crystal  space group  case  functional  remark  work function [eV]  observed
tantalum nitride TaN  -  thin (10-10)-oriented layer, about 8 Å thick  HSE06  doubtful: this k-mesh is coarse for a metal  4.4  -
Ru3Ga intermetallic  P6_3/mmc, no. 194  (0001) surface, 6.5 Å film  BLYP  -  4.3  -
MoReSe4  Cm  sheet, 1 layer  rev-vdW-DF2  -  4.6  -
(1 1 0)-oriented zincblende HfC surface  -  5.3 Å film  PBEsol  -  3.4  HfC (Fm-3m): work function = 4.63 eV
Sc2In3AlN6  C2/m  (010) surface, 4.8 Å film  PBEsol  doubtful  3.8  -
(11-20)-oriented HfMoCN surface  P3m1, no. 156  9.0 Å film  PBE  -  4.0  -
NiAs-type IrSn  P63/mmc  (10-10) surface, 10.4 Å film  r²SCAN  -  4.5  -
tungsten sulfide WS2  -  S-site Br in a sheet, 1 in 24  RPBE  doubtful  3.9  -
(0 0 1)-oriented face-centered cubic Ti surface  -  10.1 Å film  PBEsol  -  4.1  Ti (P63/mmc): work function = 4.33 eV
(0 0 1)-oriented Ta3Ge4Si2 surface  C222, no. 21  13.3 Å film  PBE  -  4.2  -
(0 0 1)-oriented η-AuSn4 surface  Ccce, no. 68  6.6 Å film  PBE  -  4.0  -
Cu  -  thin (110)-oriented layer, about 9 Å thick, with Ni for the outermost Cu  LDA  -  4.9  -